Relaxed structures from a DFT study of Ba on In's site in ZnInGaO4 (R3m)

They can include metastable forms and reference structures, such as a clean host or a free molecule. Learned potentials proposed many of the starting structures, and made any amorphous part.

A periodic cell (BaGa9In8O36Zn9, charge -1), relaxed in r2SCAN:
63
Lattice="-4.966 -8.6013 0 4.966 -8.6013 0 -1.6553 -4.7785 8.5883" pbc="T T T"
Zn -0.069 -11.429 0.034
Zn -3.323 -5.814 0.062
Zn -1.591 -2.816 0.062
O 1.643 -12.417 0.437
O -1.616 -6.711 0.544
O 1.652 -6.689 0.534
O 0.038 -3.848 0.543
O -0.041 -15.34 0.601
O -1.683 -12.446 0.556
O -3.325 -9.55 0.555
O 0.004 -9.523 0.556
O 3.332 -9.498 0.6
O 1.675 -14.325 2.396
O 0.006 -11.471 2.441
O 3.312 -11.489 2.397
O -1.676 -14.334 2.477
Ga -1.665 -12.432 2.514
Ga 1.656 -12.424 2.476
O -3.311 -11.479 2.466
Ga -3.293 -9.567 2.541
Ga 0.003 -9.544 2.514
O -1.646 -8.595 2.466
O 1.645 -8.584 2.476
Ga -1.636 -6.693 2.497
Ga 1.648 -6.685 2.497
O 0.006 -5.737 2.473
Ga 0.013 -3.838 2.497
O 0.015 -17.211 2.645
Ga -0.008 -15.288 2.552
Ga 3.304 -9.551 2.552
O -3.326 -15.283 4.427
O 0.013 -15.063 4.43
O -4.973 -12.435 4.418
O -1.636 -12.416 4.45
O 1.652 -12.422 4.426
O -3.115 -9.671 4.44
O 3.119 -9.682 4.43
O 0.003 -9.578 4.45
O -1.65 -6.679 4.418
In -1.677 -14.306 5.525
In 1.679 -14.305 5.532
In -3.299 -11.501 5.533
In 0.008 -11.473 5.544
In 3.296 -11.504 5.532
In -1.622 -8.595 5.533
In 1.619 -8.597 5.525
In 0 -5.734 5.528
Ba 0.004 -17.204 5.903
O -3.317 -13.38 6.58
O 0.004 -13.369 6.623
O -1.64 -10.521 6.606
O 1.649 -10.521 6.623
O -0.003 -7.639 6.58
O -1.653 -4.78 6.582
O -2.019 -16.037 6.719
O -4.974 -10.936 6.742
O -2.947 -7.427 6.742
Zn -3.316 -13.386 8.542
Zn 0.003 -7.639 8.542
Zn -1.65 -4.782 8.532
Zn 0.01 -13.371 8.584
Zn -1.647 -10.519 8.553
Zn 1.652 -10.527 8.584

A periodic cell (BaGa9In8O36Zn9, charge +1), relaxed in r2SCAN with forces of up to 0.31 eV/Å left:
63
Lattice="-4.966 -8.6013 0 4.966 -8.6013 0 -1.6553 -4.7785 8.5883" pbc="T T T"
Zn -0.139 -11.362 0.016
Zn -1.604 -2.816 0.08
Zn 1.324 -14.238 0.293
O 1.594 -12.336 0.47
O -3.319 -9.573 0.546
O -0.153 -15.359 0.631
O -1.684 -12.476 0.559
O -0.03 -9.479 0.56
O 3.289 -9.516 0.587
O 1.612 -6.667 0.552
O 0.025 -3.814 0.565
O 1.671 -14.353 2.348
O -0.026 -11.419 2.433
O -1.682 -8.438 2.355
O -0.136 -5.747 2.363
Ga -1.655 -12.448 2.499
Ga 1.606 -12.382 2.472
O -3.306 -11.49 2.517
O 3.287 -11.502 2.471
Ga -3.291 -9.556 2.531
Ga -0.025 -9.487 2.507
Ga 3.283 -9.55 2.528
O 1.64 -8.57 2.489
Ga 1.599 -6.675 2.5
Ga 0 -3.819 2.503
O 0.005 -17.249 2.572
Ga -0.066 -15.346 2.622
O -1.696 -14.356 2.554
Ga -1.703 -6.641 2.776
O -1.553 -12.456 4.426
O 1.573 -12.519 4.389
O 3.152 -9.671 4.426
O -3.09 -9.639 4.433
O -0.025 -9.534 4.427
O 1.551 -6.642 4.413
O 0.055 -15.218 4.492
O -4.953 -12.356 4.485
O -1.655 -6.619 4.588
In 3.179 -11.564 5.328
In -3.15 -11.525 5.436
In -1.647 -14.361 5.473
In 0.031 -11.462 5.53
In 1.611 -8.572 5.484
In -1.613 -8.589 5.603
In 0.018 -5.702 5.65
In 1.633 -14.327 5.67
Ba 0.009 -17.387 6.016
O -3.254 -13.385 6.529
O -0.012 -13.352 6.629
O -1.546 -10.509 6.583
O 1.72 -10.528 6.572
O 0.018 -7.637 6.613
O -1.637 -4.66 6.612
O -1.976 -16.074 6.68
O -3.002 -7.474 6.771
O -4.217 -10.943 7.329
Zn -3.339 -13.448 8.487
O -3.416 -11.421 8.544
Zn -1.615 -10.452 8.527
Zn 1.584 -10.532 8.531
Zn -0.017 -13.353 8.582
Zn 0.004 -7.659 8.558
Zn -1.667 -4.802 8.585

A periodic cell (BaGa9In8O36Zn9, charge +1), relaxed in r2SCAN with forces of up to 0.20 eV/Å left:
63
Lattice="-4.966 -8.6013 0 4.966 -8.6013 0 -1.6553 -4.7785 8.5883" pbc="T T T"
Zn 4.933 -8.599 0.008
Zn -1.654 -8.658 0.136
Zn -3.281 -5.833 0.071
Zn -1.559 -2.81 0.08
Zn -0.068 -11.379 0.218
O 1.634 -12.398 0.431
O -1.594 -6.758 0.532
O 1.7 -6.692 0.511
O -0.053 -15.269 0.561
O -1.707 -12.42 0.554
O -3.343 -9.584 0.552
O 0.069 -9.484 0.635
O 3.258 -9.513 0.592
O 0.052 -3.851 0.562
O 1.701 -14.315 2.372
O 0.012 -11.482 2.437
Ga 1.656 -6.69 2.449
O 0.015 -5.75 2.447
O -0.027 -17.188 2.454
Ga 0.026 -15.288 2.497
Ga -1.684 -12.377 2.488
Ga 1.675 -12.424 2.503
O 3.338 -11.493 2.471
O -1.671 -8.616 2.478
Ga -1.625 -6.704 2.505
Ga 0.029 -3.854 2.511
O -1.654 -14.292 2.613
O -3.33 -11.437 2.572
Ga -3.353 -9.524 2.552
Ga 0.004 -9.541 2.555
Ga 3.301 -9.546 2.556
O 1.648 -8.579 2.608
O -3.319 -15.261 4.41
O 0.109 -15.214 4.4
O -1.641 -6.685 4.418
O -4.89 -12.526 4.486
O 1.655 -12.418 4.457
O -1.671 -12.303 4.456
O -0.082 -9.62 4.454
O 3.216 -9.622 4.474
O -3.323 -9.469 4.475
In -1.568 -14.253 5.112
In -3.323 -11.332 5.377
In 1.555 -8.611 5.356
In 1.712 -14.318 5.536
In 3.339 -11.511 5.53
In -1.696 -8.594 5.527
In -0.027 -5.81 5.54
In 0.02 -11.452 5.603
Ba -0.173 -17.104 6.186
O -0.041 -13.407 6.526
O -0.01 -7.726 6.535
O -1.688 -10.548 6.594
O 1.695 -10.448 6.579
O -1.613 -4.788 6.613
O -4.882 -10.974 6.731
O -2.979 -7.437 6.749
O -2.297 -15.537 6.84
O -3.085 -14.209 6.838
Zn 0.004 -13.374 8.494
Zn 1.662 -10.485 8.527
Zn -0.031 -7.633 8.489
Zn -1.647 -10.52 8.552

A periodic cell (BaGa25In24O100Zn25, charge +1), relaxed in r2SCAN:
175
Lattice="-8.2766 -4.7785 8.5883 0 9.557 8.5883 -8.2766 4.7785 -8.5883" pbc="T T T"
Ga -9.937 3.805 -6.034
Ga -6.583 3.793 -6.007
O -8.262 4.727 -5.962
Ga -8.277 6.655 -5.977
O -10.112 3.73 -4.12
O -6.417 3.702 -4.1
O -8.272 6.774 -4.071
In -10.088 1.82 -3.244
In -6.413 1.825 -3.104
In -3.209 1.899 -3.054
In -11.659 4.804 -3.067
In -4.865 4.789 -3.056
In -9.948 7.659 -3.061
In -13.281 1.913 -3.022
In -6.59 7.657 -3.039
In -8.261 10.501 -3.025
Ba -8.269 4.617 -2.566
O -11.574 2.847 -1.992
O -4.799 2.862 -2.013
O -8.27 8.605 -1.964
O -10.288 5.926 -1.87
O -6.259 5.909 -1.855
O -7.475 2.418 -1.235
Zn -4.853 2.917 -0.072
O -6.67 1.938 -0.04
Zn -11.665 2.872 -0.029
Zn -13.247 5.725 0.04
Zn -8.268 8.649 -0.021
Zn -8.26 14.301 0.019
Zn -14.933 2.833 0.056
Zn -6.527 5.821 0.056
Zn -10.051 5.863 0.051
Zn -8.543 3.015 0.299
O -3.29 1.897 0.548
O -8.306 4.905 0.504
O -13.256 1.897 0.561
O -10.033 1.886 0.583
O -11.596 4.754 0.596
O -4.921 4.773 0.572
O -9.909 7.738 0.615
O -6.629 7.722 0.597
O -8.271 10.543 0.576
O -5.079 2.806 2.347
O -6.623 0.135 2.358
O -8.221 2.868 2.367
Ga -11.56 -0.955 2.515
Ga -8.252 -0.927 2.497
Ga -4.975 -0.924 2.51
O -13.207 -0.001 2.497
O -9.899 0.008 2.496
O -3.322 0.003 2.497
Ga -13.236 1.909 2.525
Ga -3.334 1.905 2.507
O -1.674 2.843 2.529
O -14.892 2.855 2.512
O -11.578 2.875 2.539
Ga -14.898 4.765 2.541
Ga -4.964 4.757 2.523
Ga -1.652 4.755 2.533
O -13.242 5.735 2.512
O -6.612 5.744 2.459
O -3.308 5.711 2.527
O -9.927 5.768 2.506
Ga -13.244 7.643 2.535
Ga -3.29 7.623 2.517
Ga -6.606 7.676 2.535
O -11.603 8.604 2.509
O -4.93 8.583 2.509
Ga -11.627 10.51 2.486
Ga -8.257 10.536 2.531
Ga -4.911 10.491 2.494
O -6.581 11.416 2.539
Ga -9.966 1.894 2.571
Ga -11.587 4.782 2.552
Ga -8.27 4.844 2.55
Ga -9.929 7.696 2.562
O -8.264 8.649 2.619
O -9.944 11.418 2.582
Ga -6.641 1.936 2.809
O -3.411 1.952 4.438
O -11.724 10.441 4.44
O -4.824 10.441 4.444
O -11.489 -0.955 4.453
O -8.202 -0.927 4.453
O -5.053 -0.931 4.465
O -13.197 1.921 4.456
O -9.853 1.949 4.476
O -8.268 4.745 4.471
O -4.984 4.718 4.453
O -14.881 4.791 4.482
O -11.561 4.799 4.485
O -1.644 4.784 4.477
O -13.252 7.637 4.486
O -6.597 7.612 4.459
O -3.258 7.618 4.466
O -9.938 7.668 4.498
O -6.647 1.932 4.629
O -8.243 10.639 4.562
In -8.246 -2.876 5.546
In -9.876 -0.001 5.538
In -6.611 5.727 5.544
In -3.294 5.723 5.524
In -4.895 8.545 5.52
In -8.254 8.616 5.516
In -11.572 2.877 5.551
In -13.236 5.739 5.564
In -9.922 5.746 5.558
In -14.895 8.592 5.569
In -11.619 8.574 5.581
In -1.617 8.586 5.561
In -6.64 -0.019 5.67
In -8.29 2.891 5.695
In -4.952 2.881 5.674
O -6.547 9.461 6.529
O -9.853 -1.911 6.616
O -11.482 0.971 6.595
O -13.201 3.859 6.608
O -9.943 3.855 6.643
O -3.311 3.874 6.629
O -14.89 6.69 6.628
O -11.572 6.693 6.624
O -8.265 6.703 6.59
O -4.945 6.656 6.591
O -1.64 6.681 6.612
O -3.261 9.534 6.612
O -13.251 9.557 6.636
O -9.934 9.599 6.565
O -6.623 -1.939 6.662
O -5.01 0.945 6.661
O -8.287 0.952 6.67
O -6.62 3.86 6.663
Zn -6.612 9.456 8.484
Zn -9.931 9.557 8.539
Zn -9.889 -1.941 8.593
Zn -11.549 0.948 8.556
Zn -8.28 0.939 8.642
Zn -13.222 3.82 8.564
Zn -9.932 3.821 8.617
Zn -6.614 3.831 8.636
Zn -3.305 3.846 8.589
Zn -14.876 6.687 8.591
Zn -11.56 6.69 8.589
Zn -8.268 6.683 8.561
Zn -4.967 6.692 8.556
Zn -1.646 6.687 8.568
Zn -13.248 9.536 8.608
Zn -3.276 9.539 8.575
O -11.58 2.845 9.142
O -8.27 2.861 9.15
O -4.949 2.867 9.147
O -13.214 5.731 9.134
O -9.904 5.736 9.142
O -6.614 5.752 9.145
O -3.313 5.76 9.137
O -11.562 8.605 9.131
O -8.274 8.609 9.106
O -4.962 8.607 9.125
O -8.284 -2.926 9.214
O -9.93 -0.035 9.16
O -6.621 -0.024 9.16
O -14.892 8.58 9.197
O -1.641 8.576 9.188
O -8.276 0.949 11.091
Ga -8.269 2.862 11.123
O -9.92 3.823 11.081
O -6.615 3.833 11.083
Ga -9.901 5.739 11.107
Ga -6.618 5.747 11.116
O -11.549 6.695 11.077
O -8.256 6.725 11.084
O -4.982 6.728 11.08
O -8.256 2.858 13.066
O -9.87 5.716 13.053
O -6.62 5.724 13.065
O -8.256 4.772 15.223

A periodic cell (BaGa9In8O36Zn9, charge +1), relaxed in HSE06 with forces of up to 0.17 eV/Å left:
63
Lattice="-4.966 -8.6013 0 4.966 -8.6013 0 -1.6553 -4.7785 8.5883" pbc="T T T"
Zn -0.135 -11.369 0.012
Zn -1.611 -2.813 0.076
Zn 1.365 -14.24 0.303
O 1.588 -12.336 0.484
O -0.131 -15.345 0.638
O -1.689 -12.466 0.56
O -3.325 -9.551 0.561
O -0.043 -9.484 0.568
O 3.301 -9.511 0.596
O 1.608 -6.666 0.556
O 0.018 -3.815 0.571
O 1.691 -14.353 2.348
O -0.028 -11.423 2.446
O -1.678 -8.437 2.376
O -0.128 -5.739 2.393
O -1.696 -14.354 2.537
Ga -1.66 -12.446 2.499
Ga 1.605 -12.382 2.478
O -3.311 -11.486 2.51
O 3.284 -11.503 2.475
Ga -3.292 -9.55 2.54
Ga -0.026 -9.49 2.514
Ga 3.28 -9.548 2.535
O 1.636 -8.571 2.475
Ga 1.603 -6.677 2.503
Ga -0.004 -3.816 2.509
O 0.001 -17.245 2.61
Ga -0.063 -15.341 2.621
Ga -1.691 -6.642 2.793
O -1.563 -12.465 4.43
O 1.567 -12.524 4.394
O -3.079 -9.651 4.438
O 3.127 -9.68 4.428
O -0.017 -9.531 4.435
O 1.559 -6.652 4.416
O 0.053 -15.203 4.488
O -4.959 -12.342 4.499
O -1.66 -6.622 4.603
In 3.163 -11.569 5.321
In -3.146 -11.535 5.437
In -1.649 -14.368 5.475
In 0.024 -11.47 5.517
In 1.609 -8.573 5.499
In -1.606 -8.59 5.601
In 0.018 -5.705 5.629
In 1.625 -14.334 5.672
Ba -0.006 -17.394 5.974
O -3.262 -13.399 6.517
O -0.015 -13.356 6.625
O -1.538 -10.508 6.564
O 1.708 -10.54 6.567
O 0.015 -7.629 6.613
O -1.643 -4.668 6.594
O -1.962 -16.086 6.668
O -3.021 -7.492 6.755
O -4.182 -10.937 7.328
Zn -3.342 -13.451 8.475
O -3.408 -11.408 8.485
Zn 1.59 -10.531 8.536
Zn -1.599 -10.439 8.506
Zn -0.021 -13.357 8.584
Zn 3.295 -13.385 8.57
Zn -0.004 -7.642 8.57

A periodic cell (BaGa9In8O36Zn9, charge +1), relaxed in DD-RSH-CAM with forces of up to 0.17 eV/Å left:
63
Lattice="-4.966 -8.6013 0 4.966 -8.6013 0 -1.6553 -4.7785 8.5883" pbc="T T T"
Zn -0.129 -11.378 0.02
Zn 1.63 -8.577 0.004
Zn -1.613 -2.812 0.079
Zn 1.415 -14.255 0.324
O 1.588 -12.343 0.502
O -0.114 -15.333 0.648
O -1.692 -12.461 0.569
O -3.326 -9.545 0.57
O -0.048 -9.489 0.576
O 3.301 -9.511 0.606
O 1.61 -6.662 0.565
O 0.015 -3.815 0.579
O 1.702 -14.355 2.358
O -0.03 -11.425 2.449
O -1.677 -8.435 2.386
O -0.128 -5.738 2.406
O -1.699 -14.352 2.529
Ga -1.665 -12.445 2.501
Ga 1.604 -12.381 2.481
O -3.316 -11.485 2.504
O 3.283 -11.503 2.473
Ga -3.291 -9.55 2.541
Ga -0.027 -9.491 2.516
Ga 3.273 -9.548 2.535
O 1.631 -8.57 2.467
Ga 1.604 -6.677 2.505
Ga -0.006 -3.814 2.509
O -0.002 -17.242 2.618
Ga -0.065 -15.334 2.617
Ga -1.684 -6.645 2.808
O -1.57 -12.467 4.43
O 1.562 -12.523 4.39
O -3.07 -9.662 4.433
O 3.11 -9.687 4.422
O -0.015 -9.528 4.435
O 1.561 -6.657 4.415
O 0.047 -15.184 4.478
O -4.963 -12.336 4.498
O -1.661 -6.625 4.608
In 3.151 -11.575 5.312
In -3.141 -11.539 5.441
In -1.652 -14.367 5.477
In 0.021 -11.474 5.511
In 1.603 -8.574 5.503
In -1.605 -8.592 5.6
In 0.015 -5.706 5.619
In 1.622 -14.335 5.67
Ba -0.003 -17.384 5.935
O -3.269 -13.404 6.506
O -0.016 -13.36 6.62
O -1.533 -10.508 6.555
O 1.7 -10.546 6.56
O 0.011 -7.628 6.606
O -1.648 -4.673 6.583
O -1.959 -16.091 6.661
O -3.03 -7.498 6.747
O -4.167 -10.935 7.318
Zn -3.343 -13.449 8.473
O -3.402 -11.403 8.461
Zn 1.599 -10.529 8.545
Zn -1.591 -10.436 8.503
Zn 3.292 -13.375 8.577
Zn -0.007 -7.638 8.577
